DFT (PBEsol) predicts that PbMnSTe (R3m) (remark: not the ground state) has a volume per atom of 24 Å^3/atom.

r2SCAN meta-GGA predicts that 8H-SiC (P63mc) (+3% biaxial strain in the (0001) plane) has a calculated Eg (direct) of 3.235 eV. In the lab, unstrained SiC (3C, F-43m) shows a smallest direct gap of 6.0 eV (298 K).

PET-MAD-S 1.6 (machine-learned potential) predicts that WN (P63mc) (biaxially strained by -1.2% in the (0001) plane) has a lowest q = 0 optical phonon frequency ν_opt (minus sign if imaginary) of 84.88 cm-1.

DFT (PBEsol) predicts that layered perovskite Ti3La2Li2O10 (P = 16 GPa) has an a-axis lattice constant of 3.798 Å, a lattice parameter c of 23.69 Å, a mass density of 5.786 g/cm3, an average nearest-neighbor distance ⟨dNN⟩ of 1.931 Å, a minimum first-shell distance around Li of 1.911 Å and a longest Li bond length in the first coordination shell of 1.911 Å. Experimentally, Ti3La2Li2O10 (I4/mmm) at ambient pressure has a = 3.83, c = 26.56 Å (powder X-ray diffraction).

MACE-MPA-0 (machine-learned potential) gives Ta2O5 (Cmmm) (-1.5% [001] uniaxial strain) an E_strain of 6.655 meV per atom and a σ (uniaxial, tension positive) of -10.27 GPa.

PET-OMAD-S+D3(BJ) (machine-learned potential) predicts that Ga4TeSeS2 (P3m1) has a volume per atom of 23 Å^3/atom.

DFT (PBEsol) gives CdGa2SnSb4 (Cm) a calculated bandgap of 0.0 eV.

DFT (PBE) predicts that PbSrF4 (R-3m) has a calculated bandgap of 4.6 eV.

DFT (PBE) predicts that B11 AgTi (+1.6% biaxial (110) strain at constant perpendicular cell length) has an electronic DOS in a window of about ±0.2 eV centered on the Fermi energy of 0.505 states/eV per atom, an average electron speed at the Fermi level of 3.610 10⁵ m/s, an E_strain of 5.909 meV per atom and an average of the two in-plane principal stresses (tension taken as positive) of 3.109 GPa.

DFT (PBEsol) predicts that β-Si3N4 (P63/m) (-2.4% biaxial strain in the (0001) plane) has a lowest q = 0 optical phonon frequency ν_opt (minus sign if imaginary) of 154.3 cm-1 and an average high-frequency dielectric constant of 4.289. Experimentally, unstrained Si3N4 (P63/m) has an electronic permittivity of 4.

rev-vdW-DF2 gives Si2O3 (Cmcm) a volume per atom of 11 Å^3/atom.

r2SCAN meta-GGA predicts that β-AlLi (Fd-3m) has a volume per atom of 16 Å^3/atom.